Computed values

Formula & Symmetry & Case & Theory & Result & observed \\
\hline
cubic TiSc$_3$N$_4$ & Pm$\bar{3}$m & - & DFT-PBEsol & transverse sound velocity v$_t$ of the polycrystalline aggregate 6.270 km/s; Debye temperature Θ$_D$ from the average sound velocity 936.2 K & - \\
Mg2TiSnO6 & R3 & - & rigid-ion Morse (force field) & transverse sound velocity v$_t$ of the polycrystalline aggregate 3.962 km/s; Debye temperature Θ$_D$ from the average sound velocity 592.2 K & - \\
tetragonal GaAl$_2$P$_2$As & I$\bar{4}$m2 & - & DFT-PBEsol & transverse sound velocity v$_t$ of the polycrystalline aggregate 3.645 km/s; Debye temperature Θ$_D$ from the average sound velocity 436.5 K & - \\
SrCa3S4 & Pm-3m & - & DFT-PBEsol & transverse sound velocity v$_t$ of the polycrystalline aggregate 3.651 km/s; Debye temperature Θ$_D$ from the average sound velocity 419.7 K & - \\
trigonal GeSi$_3$ & P3m1 & -1% equibiaxial strain in (0001) & DFT-PBEsol & transverse sound velocity v$_t$ of the polycrystalline aggregate 4.307 km/s; Debye temperature Θ$_D$ from the average sound velocity 521.5 K & - \\
α-GeTe & R3m & -1.6% equibiaxial strain in (0001) & DFT-PBEsol & transverse sound velocity v$_t$ of the polycrystalline aggregate 2.362 km/s; Debye temperature Θ$_D$ from the average sound velocity 262.6 K; hole effective mass (harmonic mean over directions) 0.232 m_e & GeTe (R3m): hole mass 0.3 m_e (2e+20 carriers per cm³, density-of-states); unstrained GeTe (R3m): transverse speed of sound 1.8 km/s (polycrystal, resonant ultrasound spectroscopy); unstrained GeTe (trigonal, distorted NaCl, R3m): Debye temperature 205 K (calorimetric, 3-D Debye fit to heat capacity, 50 K to room temperature) \\
cubic Ir$_6$VNb & Fm$\bar{3}$m & - & PET-OMAD-S (machine-learned potential) & transverse sound velocity v$_t$ of the polycrystalline aggregate 3.260 km/s; Debye temperature Θ$_D$ from the average sound velocity 444.9 K & - \\
Ag4Br3Cl & Pm-3m & - & DFT-PBEsol & transverse sound velocity v$_t$ of the polycrystalline aggregate 1.225 km/s; Debye temperature Θ$_D$ from the average sound velocity 147.1 K & - \\
tetragonal SnSiO$_4$ & I4$_1$md & - & DFT-PBEsol & transverse sound velocity v$_t$ of the polycrystalline aggregate 4.042 km/s; Debye temperature Θ$_D$ from the average sound velocity 623.8 K & - \\
monoclinic NbTaP$_2$ & Pc & - & DFT-PBE & transverse sound velocity v$_t$ of the polycrystalline aggregate 3.652 km/s; Debye temperature Θ$_D$ from the average sound velocity 479.8 K & - \\
tetragonal In$_2$SbAs & P$\bar{4}$m2 & - & PET-OMAD-S (machine-learned potential) & transverse sound velocity v$_t$ of the polycrystalline aggregate 1.960 km/s; Debye temperature Θ$_D$ from the average sound velocity 206.5 K & - \\
SnGe3O8 & Immm & - & DFT-PBEsol & transverse sound velocity v$_t$ of the polycrystalline aggregate 4.171 km/s; Debye temperature Θ$_D$ from the average sound velocity 639.5 K & - \\
tetragonal Na$_2$IBr & P4/mmm & - & DFT-PBEsol & transverse sound velocity v$_t$ of the polycrystalline aggregate 1.699 km/s; Debye temperature Θ$_D$ from the average sound velocity 181.6 K & - \\
cubic Sr$_4$SeO$_3$ & Pm$\bar{3}$m & - & DFT-PBEsol & transverse sound velocity v$_t$ of the polycrystalline aggregate 3.108 km/s; Debye temperature Θ$_D$ from the average sound velocity 372.0 K & - \\
cubic La$_4$AsP$_3$ & Pm$\bar{3}$m & - & DFT (LDA) & transverse sound velocity v$_t$ of the polycrystalline aggregate 2.871 km/s; Debye temperature Θ$_D$ from the average sound velocity 318.1 K & - \\
tetragonal AlScN$_2$ & P$\bar{4}$m2 & +1% equibiaxial strain in (001) & DFT-PBEsol & transverse sound velocity v$_t$ of the polycrystalline aggregate 4.197 km/s; Debye temperature Θ$_D$ from the average sound velocity 606.8 K & - \\
monoclinic ZnMg$_3$Se$_4$ & Cm & - & PET-OMAD-S (machine-learned potential) & transverse sound velocity v$_t$ of the polycrystalline aggregate 2.004 km/s; Debye temperature Θ$_D$ from the average sound velocity 229.2 K & - \\
rhombohedral Al$_4$C$_3$ & - & +0.8% uniaxial deformation along [0001] & DFT-PBEsol & transverse sound velocity v$_t$ of the polycrystalline aggregate 6.181 km/s; Debye temperature Θ$_D$ from the average sound velocity 900.5 K & - \\
cubic Y$_3$LaS$_4$ & Pm$\bar{3}$m & - & PET-OMAD-S (machine-learned potential) & transverse sound velocity v$_t$ of the polycrystalline aggregate 2.617 km/s; Debye temperature Θ$_D$ from the average sound velocity 314.4 K & - \\
trigonal ZnMgO$_2$ & P3m1 & +0.75% equibiaxial strain in (0001) & DFT-PBEsol & transverse sound velocity v$_t$ of the polycrystalline aggregate 3.148 km/s; Debye temperature Θ$_D$ from the average sound velocity 461.7 K & - \\
SrCaO2 & P4/mmm & - & DFT (LDA) & transverse sound velocity v$_t$ of the polycrystalline aggregate 4.025 km/s; Debye temperature Θ$_D$ from the average sound velocity 541.4 K & - \\
orthorhombic Mg$_2$K$_2$SbP & Imma & - & DFT-PBEsol & transverse sound velocity v$_t$ of the polycrystalline aggregate 2.440 km/s; Debye temperature Θ$_D$ from the average sound velocity 264.3 K & - \\
rhombohedral InNaO$_2$ & R$\bar{3}$m & -0.75% uniaxial deformation along [0001] & DFT-PBEsol & transverse sound velocity v$_t$ of the polycrystalline aggregate 3.244 km/s; Debye temperature Θ$_D$ from the average sound velocity 464.1 K & - \\
rhombohedral V$_2$TaB$_6$ & R$\bar{3}$m & - & PET-OMAD-S (machine-learned potential) & transverse sound velocity v$_t$ of the polycrystalline aggregate 5.232 km/s; Debye temperature Θ$_D$ from the average sound velocity 851.0 K & - \\